r²SCAN gives Sc₃CSb in Pm-3m a fraction of incident solar radiation absorbed by a flat surface of 54 %, a localised surface plasmon Q factor (−ε1/ε2) for 633 nm light of 0.00, a spectral reflectance at 633 nm of 36 %, a ΔR between polarizations at 633 nm of 0 points and a second-highest principal plasma energy divided by the highest of 1.
PBE0 predicts that Zn₄TiSnO₈ in Pmc2₁ has a volume of 11.2 Å^3/atom.
a calculation of effective masses (r²SCAN on HSE06's structure, without spin-orbit coupling) gives KLiCd₃O₄ in Cm a splitting between the spin-up and spin-down valence band maxima of 0.00 eV and a mean m* of the heavier charge carrier (r²SCAN) of 3.04 m₀.
r²SCAN predicts that Nb5Pt3 in Pmn21 has a degree of current spin polarization (negative when minority-spin dominated) of 0.0 %, a lowest Drude plasma frequency in any crystal direction of 1.97 eV, a plasma frequency maximized over polarization directions of 2.76 eV, a product of bulk resistivity and electron mean free path of 20.3 10⁻¹⁶ Ω m², a ρλ along the best axis of 16.3 10⁻¹⁶ Ω m² and a ρλ figure of merit along the least favorable axis of 23.5 10⁻¹⁶ Ω m².
r²SCAN gives MgRh₂Al in Fm-3m a crystal density of 7.71 g/cc, a decomposition energy ΔEd (compound minus competing phases) of -12 meV atom⁻¹ and a DOS at the Fermi level of 0.27 per eV per atom.
linear response in PBEsol predicts that CaIrIn₅ in P4/mmm has an electron-phonon coupling strength of 0.35.
the learned potential PET-MAD, at its own relaxed structure and not DFT's predicts that Sc₃ON in Imm2 has a volume V after geometry optimisation with a machine-learned force field of 13.65 Å^3/atom, a MLFF-predicted E_form after MLFF relaxation of -2.176 eV per atom and a formation energy with respect to competing phases, with relaxations and energies from the same ML interatomic potential of 57 meV atom⁻¹.
GGA-PBEsol gives SrAg₄Sb₂ in R-3m (compare: mixture) a PBEsol band gap of 0.00 eV.
r²SCAN gives beta-cristobalite SiO₂ in I-42d a calculated smallest direct band-gap energy Eg,dir of 6.55 eV. Experimentally, SiO2 (P42/mnm) has an optical gap of 8.75 eV (single crystal, 290 K, optical absorption threshold).
r²SCAN predicts that Sr₂UN₃Br in P4/nmm has a crystal density of 6.39 g/cc, a decomposition energy ΔEd (compound minus competing phases) of 77 meV atom⁻¹ and an atomisation energy per atom of 5.13 eV per atom.
r²SCAN predicts that BaCaLaH₇ in P3m1 has a highest Γ-point phonon frequency without LO–TO splitting of 1100 1/cm, a ν (strongest IR line) of 513 1/cm, a ratio of strongest-line to total infrared intensity (I_max/I_tot) of 36 %, a maximum IR mode intensity of 9602 km/mol per formula unit and a total IR intensity per unit volume of 184.35 km/mol per Å³.
r²SCAN+rVV10 gives Cs₂TeBr₆ in P-3m1 a magnetic moment per atom of 0.00 μ_B/atom.
r²SCAN predicts that Zn₃S₄ in C2/c has a volume of 20.2 Å^3/atom.
r²SCAN, of the electrons alone, at long wavelengths predicts that Cs₂PoSe₂ in Immm has a RI of 2.508 and an optical anisotropy Δn of 1.156.
GGA-PBEsol predicts that LiBiSb₂ in P4/mmm has a magnetic moment per atom of 0.00 μ_B/atom.
derived from perturbation theory for the dielectric response (r²SCAN) predicts that HfAsNBr₂ in P2₁/m has an in-plane birefringence Δn of 0.266.